Computed values

mBEEF predicts that the (110) surface of NiCu3 (P4/mmm) (8.8 Å film) has a near-Fermi-level density of states (DOS, window half-width ≈ 0.2 eV) of 0.586 states/eV per atom. r2SCAN+rVV10 predicts that Li substituting for Pd (10-fold site) in HfPdGa (P-62c) (1 in 12) has a near-Fermi-level density of states (DOS, window half-width ≈ 0.4 eV) of 0.377 states/eV per atom. GGA-PBEsol gives the La₃FeGa₃Ge₂ (101̄0) surface (P6̄2m) (12.3 Å thick layer) an E_vac − EF of 3.04 eV. r²SCAN gives the hexagonal lanthanum bromide (0001) surface (11.1 Å thick layer) a calculated minimum direct band gap of 3.334 eV. In the lab, bulk LaBr3 (P63/m) shows a band gap of 5.9 eV.